Simulation summary

* tetragonal Ni6CuAgGa4 (space group I4/mmm), under biaxial strain of +3% in the (100) plane, other dimensions fixed: HSE06 calculated band gap 0.00 eV
* rhombohedral MgCd4S4Te (space group R3m), -1.2% [0001] uniaxial strain: HSE06 calculated band gap 0.91 eV
* kotulskite (PdTe), +3.38% shear, axes [1-100] and [0001]: HSE06 calculated band gap 0.00 eV [lab value: unstrained PdTe (P63/mmc): band gap 0 eV (a metal, no gap)]
* WMoS3Se, sheet: HSE06 calculated band gap 2.15 eV